Calculated properties

1. Ba₂FeO₂F₂ (I4/mmm): PBEsol volume 16 Å³ per atom
2. Mg₂Zn₃HgO₆ (C2): MACE-MPA-0 (machine-learned potential) volume 11 Å³ per atom
3. Mg₂Si (Fm3̄m), -3.6% [001] uniaxial strain: HSE06 volume 21 Å³ per atom; vs expt.: unstrained Mg2Si (Fm-3m): volume 21.34 Å³/atom (diffraction)
4. PNSe (I2₁2₁2₁): LDA volume 19 Å³ per atom